Calculated properties

According to PBEsol, KScGeBr3Cl3 (P1) has a shear modulus (VRH average) of 5.27 GPa, a Young's modulus (Voigt–Reuss–Hill average) of 14.11 GPa, a Poisson's ratio νH in the Hill approximation of 0.339, a longitudinal sound velocity vl (polycrystalline) of 2.691 km/s and a speed of sound (shear waves, polycrystal) of 1.327 km/s.
According to PET-MAD-S 1.6 (machine-learned potential), SiGe4C (P3m1) (+2.25% uniaxial strain along [1-100], other dimensions held) (remark: without LO-TO splitting) has a top zone-centre optical mode of 633 cm^-1.
At the HSEsol level, Cd2AuAg (Fm-3m) shows a density of states within about 0.2 eV of the Fermi energy of 0.220 states/eV per atom and a Fermi velocity averaged over the Fermi surface of 16.57 10⁵ m/s.
According to r2SCAN+D3(BJ), VMo2S5Se (P3m1) (on the lattice of WMo2S5Se) has a mean nearest-neighbour (NN) spacing of 2.400 Å and an average distance from the V site to its 6 nearest neighbors of 2.359 Å.
According to r2SCAN, Rb4RhO4 (C2/m) has a formation enthalpy of -1.3 eV per atom.
At the rVV10 level, HfZrS2Te2 (Cm) shows a formation enthalpy of -1.2 eV per atom.
According to r2SCAN, TiCoNiGa (I-4m2) (at 4 GPa) has a V/N of 12 Å³ per atom.
At the LDA level, Bi3GaO (Pm-3m) (remark: without LO-TO splitting) shows a top zone-centre optical mode of 161 cm^-1.
At the PBEsol level, Sr4B2O6BrCl (P3m1) (remark: without LO-TO splitting) shows a top zone-centre optical mode of 1242 cm^-1.
At the rMS-RPBEl level, PtPd2Ga (Fmmm) (remark: doubtful: it includes the strain energy of another functional's geometry) shows a formation enthalpy of -0.5 eV per atom.
According to N12, LaInSe2 (P2_1/m) (remark: doubtful: it includes the strain energy of another functional's geometry) has a formation enthalpy of -1.3 eV per atom.
According to r2SCAN, RuCo2Ag (P3m1) (at 6 GPa) has a calculated band-gap energy of 0.0 eV.
According to HSE06, MgYPdSi2 (F222) has a calculated band-gap energy of 0.0 eV.
According to PBEsol, Ba2SrIn4O9 (R32) has a C44 of 24.47 GPa, a maximum phonon frequency at Γ (simulation cell) of 627.5 cm^-1, a Poisson's ratio νH in the Hill approximation of 0.340, a longitudinal sound velocity vl (polycrystalline) of 5.069 km/s, a speed of sound (shear waves, polycrystal) of 2.494 km/s and a Debye temperature from elastic constants of 337.6 K.
At the SevenNet-0 (machine-learned potential) level, TiV5C3 (R3) (remark: doubtful: the cell is unstable against strain in DFT) shows a shear modulus (VRH average) of 66.30 GPa, a Young's modulus (Voigt–Reuss–Hill average) of 175.6 GPa, a C11 of 261.6 GPa, a C12 of 93.46 GPa, a C13 of 125.0 GPa and a C33 of 295.0 GPa.
According to PBEsol, Ta2Ti3CN4 (P-6m2) has a K0 of 295 GPa.
According to DD-PBE0, Cs2CaSe2 (Ibam) has a calculated band-gap energy of 4.0 eV.
At the r2SCAN level, NaRhSe2 (R-3m) (remark: without LO-TO splitting) shows a top zone-centre optical mode of 232 cm^-1.
According to MACE-MPA-0 (machine-learned potential), TaNbMoNi (F-43m) has a minimum optical phonon frequency ω_min at the Γ point (imaginary modes negative) of 135.4 cm^-1.
At the LDA level, TiRh5 (Cmmm) (at 5 GPa) shows a V/N of 13 Å³ per atom.
According to PBEsol, CdZn2SeTeS (Cm) (remark: without LO-TO splitting) has a top zone-centre optical mode of 300 cm^-1.
According to PBEsol, Nb5Ru (P4/mmm) (-0.8% uniaxial strain along [100]) (remark: without LO-TO splitting) has a top zone-centre optical mode of 252 cm^-1.
According to r2SCAN, SrPdZn2 (R3m) has a ρab (phonon-limited, 300 K) of 13.68 μΩ·cm, a phonon-limited electrical resistivity ρc at 300 K of 53.60 μΩ·cm, an electron-phonon coupling parameter of 0.511 and an electron mean free path at 300 K of 7.280 nm.
At the PBEsol level, CsRbNaAlH6 (F-43m) (-1% biaxial strain in the (001) plane) shows a minimum optical phonon frequency ω_min at the Γ point (imaginary modes negative) of 85.84 cm^-1, a mean high-frequency relative permittivity of 3.731, a direction-averaged n(0) of 1.932 and a Δn (ne − no) of 0.006.
According to r2SCAN+rVV10, Sn2Ge2SSe3 (Pm) has a minimum optical phonon frequency ω_min at the Γ point (imaginary modes negative) of 36.34 cm^-1.
At the r2SCAN level, BeZnGeSiAs4 (I-4) (remark: without LO-TO splitting) shows a top zone-centre optical mode of 504 cm^-1.
At the PET-OMat-S (machine-learned potential) level, Y2SeS2 (C2/c) shows a K0 of 50 GPa.
Experimentally, BP (F-43m) has a band gap of 2.0 eV (298 K). At the TM level, BP (P6_3/mmc) shows a calculated band-gap energy of 0.0 eV.
In the lab, ZnO (P63mc) shows a highest zone-centre phonon of 552 cm⁻¹ (the silent B1 mode, at 10 K, by inelastic neutron scattering, on a single crystal). At the rigid-ion Morse (force field) level, ZnO (+2.4% biaxial strain in the (10-10) plane) (remark: without LO-TO splitting) shows a top zone-centre optical mode of 641 cm^-1.
Experimentally, MnTe (P63/mmc) has a band gap of 1.3 eV (roughly, an indirect gap, at liquid-helium temperature, on a bulk sample). According to r2SCAN, MnTe (Cmc2_1) (+2.4% biaxial strain in the (100) plane) has a calculated band-gap energy of 1.9 eV.
According to PBEsol, VRuSi (I4mm) has a Debye temperature from elastic constants of 544.8 K.
At the PBEsol+D3(BJ) level, Sr2Ca2Zn2BiAs3 (Cm) (remark: doubtful: it includes the strain energy of another functional's geometry) shows an alloy formation enthalpy from the Cmc21 parent compounds SrCaZnAs2 and SrCaZnBi2 of 11.11 meV atom⁻¹.